Computed values

HSE06+D3(BJ) run on ZnLiCl3 [Cmc2_1] (remark: without LO-TO splitting) finished: highest zone-center phonon frequency = 339 cm⁻¹
r²SCAN+D3(BJ) run on GaLa2Si2 [Immm] finished: density of states within about 0.2 eV of the Fermi level = 0.638 states/eV per atom
HSE06 hybrid DFT run on BiAlBa2O6 [Fm-3m] finished: calculated smallest direct gap = 1.490 eV
r2SCAN meta-GGA run on In2Pd3Ni [P-3m1] finished: lowest optical phonon at the zone centre (negative if imaginary) = 63.09 cm⁻¹
HSE06 hybrid DFT run on ordered Si0.25Ge0.75O2 [P-4], -1.2% biaxial strain parallel to (001) (remark: without LO-TO splitting) finished: highest zone-center phonon frequency = 1068 cm⁻¹
DFT (PBEsol) run on LaAg3Ga [Cm] finished: bulk modulus = 79 GPa
BEEF-vdW run on Ti3Mo2Si3C8 [P3m1] finished: volume = 12 Å³ per atom
HSE06 hybrid DFT run on SrV2O6 [C2/m], at 4 GPa finished: calculated band gap = 3.8 eV
PET-OMat-S (machine-learned potential) run on ordered SnSi1.5Ge0.5C2 [R3m], under 6 GPa pressure (remark: without LO-TO splitting) finished: highest zone-center phonon frequency = 850 cm⁻¹
HSE06 hybrid DFT run on AlB2-type HfB2 [P6/mmm], -1% uniaxial strain along [1-100] finished: calculated band gap = 0.0 eV [expt.: unstrained HfB2 (P6/mmm): band gap = 0 eV (a metal, no gap)]
r²SCAN+D3(BJ)-ATM run on K2PdH6 [Fm-3m] finished: static dielectric constant = 5
DFT (PBEsol) run on AlIn2Sc3N6 [P2/m] (remark: doubtful) finished: static dielectric constant = 48
rVV10 run on ordered Bi2Te1.5S1.5 [Pmn2_1], sheared by +1.5% between the [010] and [100] axes finished: calculated band gap = 0.6 eV [expt.: unstrained Bi2Te1.5S1.5 (alloy, R-3m): band gap = 0.2 eV (ARPES at 10-80 K)]
PET-OMat-S (machine-learned potential) run on AlCoIrZr [F-43m] finished: lowest optical phonon at the zone centre (negative if imaginary) = 155.4 cm⁻¹
DFT-LDA run on PdCu7 [Fm-3m] finished: density of states within about 0.2 eV of the Fermi level = 0.291 states/eV per atom
HSE06 hybrid DFT run on ordered Mo0.375W0.625 [Cmmm] finished: formation energy = 0.0 eV per atom